DFT results

r2SCAN+rVV10 gives LaSb<sub>2</sub>Te in Cmcm, No. 63 a magnetization M of 0.00 μ_B/atom.
r2SCAN+D4 predicts that NbS<sub>2</sub>BrCl in Cm, No. 8 has a density ρ of 4.02 g/cm^3.
r²SCAN gives NiSiP in P213 a ΔE<sub>f</sub> of -0.14 eV atom⁻¹.
Boltzmann equation in r2SCAN gives lithium metatitanate (Li<sub>2</sub>TiO<sub>3</sub>) in Cmc2<sub>1</sub>, No. 36 (temperature: 300) a κ<sub>l</sub>,avg at room temperature (r²SCAN) of 12.1 W/m-K, a lattice thermal conductivity along the least conductive direction at room temperature (BTE, r2SCAN) of 9.84 W/m-K, a r2SCAN Boltzmann-transport lattice thermal conductivity anisotropy (highest/lowest direction) at room temperature of 1.58, a ⟨Γ/ω⟩ (phonon BTE, r2SCAN, 300 K) of 1.5 % and a proportion of κ<sub>L</sub> due to wave-like phonon tunnelling at room temperature (Boltzmann equation, r2SCAN) of 3 %. As measured, Li2TiO3 (C2/c) has a thermal conductivity of 3 W/(m K) (polycrystal, 300 K, laser flash diffusivity and heat capacity).
r2SCAN+rVV10 predicts that YTl6H in P4/nmm has a density ρ of 10.76 g/cm^3, an E<sub>hull</sub> (compound itself excluded from the hull) of 52 meV per atom, a crystal binding energy relative to isolated atoms of 2.79 eV atom⁻¹ and a Fermi-level density of states of 0.42 per eV per atom.
r²SCAN predicts that the Rh-Be compound RhBe<sub>3</sub> in P-3m1, No. 164 has a density ρ of 5.74 g/cm^3, an E<sub>hull</sub> (compound itself excluded from the hull) of 28 meV per atom and a Fermi-level density of states of 0.23 per eV per atom.
HSE06 gives K2CO2(CO3) in Amm2 a computed energy band gap of 4.19 eV.
LDA gives Li3Zn in P-3m1 a magnetization M of 0.00 μ_B/atom.